Compound, Symmetry, System, Method, Remark, Result, observed
cubic Sc2O3, Ia-3, no spin, DFT-r2SCAN, -, V/N 11.9 Å^3/atom, Sc2O3 (Ia-3): volume = 11.80 Å³/atom (diffraction)
Ru₂TaY, Fm3̄m, -, DFT-r2SCAN, -, crystal elongation from the Wulff construction 1; particle flatness (Wulff model) 1; weighted surface energy γ̄ (Wulff shape) 1.932 J m-2; formation energy of a 5 nm nanoparticle -0.104 eV per atom; Wulff shape sphericity Ψ 0.94, -
PbCaSr, Pnma, -, optB86b-vdW, -, theoretical band gap 0.30 eV, -
CoSc₂Th, Cmcm, -, r²SCAN+rVV10, -, shear modulus μ 33 GPa; Young's modulus E 84 GPa, -
Nb₂BaRb₂O₇, C2/m, -, DFT-r2SCAN, -, depth of the in-gap state of the self-trapped hole 1.74 eV; self-trapping energy EST of a hole 0.66 eV; energy level above the VBM of a hole self-trapped on O 1.74 eV, -
SnTi₁₅Sr₈Ba₈O₄₈ (001) surface, Imm2, another termination, DFT-r2SCAN, may be polar, surface energy γ 1.33 J m-2, -
Bi₂Pd₃Se₂, C2/m, -, DFT-r2SCAN, -, formation enthalpy -0.38 eV per atom, -
rock-salt lead(II) selenide, Fm3̄m, -, r²SCAN+rVV10, -, total magnetic moment per atom 0.00 Bohr magnetons per atom, -
Cu3Au-type InNi₃, -, -, DFT-r2SCAN, -, shear modulus μ 77 GPa; Young's modulus E 201 GPa, -
HfBi, P4/nmm, -, r²SCAN+rVV10, -, shear modulus μ 24 GPa; Young's modulus E 61 GPa, -
HgZrAs₂O₈, C2/m, -, r²SCAN+rVV10, -, V/N 15.2 Å^3/atom, -
SnCdAg₂Se₂S₂, C2, -, "HSE06 with spin-orbit coupling where it matters, averaged at 300 K, over all directions", -, ⟨mh*⟩ (HSE06) 0.81 m0, -
GaHf₄C₂, P6₃/mmc, -, DFT-r2SCAN, -, incompressibility 151 GPa, -
Tm₃S₄, Cmmm, -, DFT-r2SCAN, -, V/N 22.7 Å^3/atom, -
2H-SiC, P63mc, -, DFT-HSE06, -, theoretical Eg^dir 5.06 eV; D_calc 3.24 g/cc; energy relative to the most stable decomposition products -273 meV atom⁻¹, "density = 3.18 g/cm³ (α (2H), single crystal, whiskers); SiC (3C, F-43m): smallest direct gap = 5.8 eV (X5v-X1c critical point transition, assigned with band calculation, reflectivity)"
EuSbO₄, P2₁/c, -, r²SCAN+rVV10, the magnetic order is undecided, maximum local magnetic moment 5.94 μ_B; saturation magnetization 0.91 T; energy gain of the FM state over the most stable alternative spin configuration 0.0 meV per magnetic atom, -